Calculated properties

Crystal & Symmetry & Theory & Result & observed \\
\hline
Mn$_2$ZrGe$_4$O$_{12}$ & P4/nbm & HSE06 & magnitude of the largest Mn magnetic moment within atomic spheres 4.23 μB & - \\
Ta$_2$NbMoS$_8$ & Pmm2 & HSE06 & magnitude of the largest Nb magnetic moment within atomic spheres 0.53 μB; magnitude of the largest Ta magnetic moment within atomic spheres 0.12 μB & - \\
LiMn$_2$O$_2$(PO$_4$)$_2$ & P1 & HSE06 & magnitude of the largest Mn magnetic moment within atomic spheres 2.54 μB; magnitude of the largest O magnetic moment within atomic spheres 0.76 μB & - \\
Li$_2$V(CO$_3$)(PO$_4$) & P2$_1$ & HSE06 & magnitude of the largest V magnetic moment within atomic spheres 1.53 μB & - \\
FeWO$_4$Cl & P4/nmm & HSE06 & magnitude of the largest Fe magnetic moment within atomic spheres 3.98 μB; magnitude of the largest Cl magnetic moment within atomic spheres 0.10 μB & - \\
SrFe(AsO$_4$)$_2$ & C2/m & HSE06 & magnitude of the largest Fe magnetic moment within atomic spheres 3.34 μB & - \\
LiTi$_2$I$_6$ & P-1 & HSE06 & magnitude of the largest Ti magnetic moment within atomic spheres 1.64 μB & - \\
Mn3In2Sb3O14 & C2/m & HSE06 & magnitude of the largest Mn magnetic moment within atomic spheres 4.42 μB & - \\
BiMn$_2$O$_2$(PO$_4$) & Pnma & HSE06 & magnitude of the largest Mn magnetic moment within atomic spheres 4.19 μB & - \\
NaFe$_3$(CO$_3$)$_4$ & R32 & HSE06 & magnitude of the largest Fe magnetic moment within atomic spheres 3.72 μB & - \\
CdV$_2$O$_4$ & I4$_1$/a & HSE06 & magnitude of the largest V magnetic moment within atomic spheres 1.55 μB & CdV2O4 (I41/amd): ordered moment = 1.19 μB (powder, for V) \\
wolframite-type MnReO$_4$ & - & HSE06 & magnitude of the largest Mn magnetic moment within atomic spheres 4.12 μB; magnitude of the largest Re magnetic moment within atomic spheres 0.36 μB & - \\
BaYb$_2$NiO$_5$ & Immm & HSE06 & magnitude of the largest Ni magnetic moment within atomic spheres 1.62 μB; magnitude of the largest Yb magnetic moment within atomic spheres 0.98 μB & - \\
LiGaV$_4$O$_8$ & I-4 & HSE06 & magnitude of the largest V magnetic moment within atomic spheres 1.47 μB & - \\
Zr3TiF15 & C2/c & HSE06 & magnitude of the largest Ti magnetic moment within atomic spheres 0.73 μB & - \\
CuC6O6S2F4·6H2O & P-1 & HSE06 & magnitude of the largest Cu magnetic moment within atomic spheres 0.81 μB & - \\
Ca$_2$Mn$_9$O$_{13}$ & P-1 & HSE06 & magnitude of the largest Mn magnetic moment within atomic spheres 4.19 μB & - \\
C12H10CuN2O8 & P-1 & HSE06 & magnitude of the largest Cu magnetic moment within atomic spheres 0.75 μB & - \\
Cs$_2$KVBr$_6$ & Fm-3m & HSE06 & magnitude of the largest V magnetic moment within atomic spheres 1.83 μB & - \\
CaV$_4$O$_6$ & P2$_1$/m & HSE06 & magnitude of the largest V magnetic moment within atomic spheres 1.77 μB & - \\
NaMn$_5$Cl$_{12}$ & C2/m & HSE06 & magnitude of the largest Mn magnetic moment within atomic spheres 4.51 μB & - \\
Na$_2$Li$_2$CoTeO$_6$ & C2 & HSE06 & magnitude of the largest Co magnetic moment within atomic spheres 2.62 μB & - \\
Fe$_5$V(PO$_4$)$_6$ & P1 & HSE06 & magnitude of the largest Fe magnetic moment within atomic spheres 4.15 μB; magnitude of the largest V magnetic moment within atomic spheres 0.79 μB & - \\
NaCoH$_2$BP$_2$O$_9$ & P2$_1$/c & HSE06 & magnitude of the largest Co magnetic moment within atomic spheres 2.63 μB & - \\
V$_5$O$_4$(BO$_3$)$_2$ & P2$_1$2$_1$2 & HSE06 & magnitude of the largest V magnetic moment within atomic spheres 2.17 μB & - \\
BaCu2MnCl8 & C2/m & HSE06 & magnitude of the largest Mn magnetic moment within atomic spheres 4.40 μB; magnitude of the largest Cu magnetic moment within atomic spheres 0.66 μB & - \\
Na5LiMn2(CO3)2(PO4)2 & Pm & HSE06 & magnitude of the largest Mn magnetic moment within atomic spheres 4.21 μB & - \\
BaFe2O4 & P6322 & HSE06 & magnitude of the largest Fe magnetic moment within atomic spheres 3.68 μB & BaFe2O4 (gamma, stuffed tridymite, orthorhombic Cmc2_1, Cmc21): ordered moment = 3.74 μB (for Fe, 300 K, neutron powder diffraction) \\
Ag$_2$CoI$_4$ & I-42m & HSE06 & magnitude of the largest Co magnetic moment within atomic spheres 2.61 μB & - \\
Pb3V4O3F19 & Cc & HSE06 & magnitude of the largest V magnetic moment within atomic spheres 0.77 μB & - \\
Fe$_4$OF$_6$ & C2/c & HSE06 & magnitude of the largest Fe magnetic moment within atomic spheres 3.49 μB & - \\
Ni$_2$GeS$_3$ & Cc & HSE06 & magnitude of the largest Ni magnetic moment within atomic spheres 0.90 μB & - \\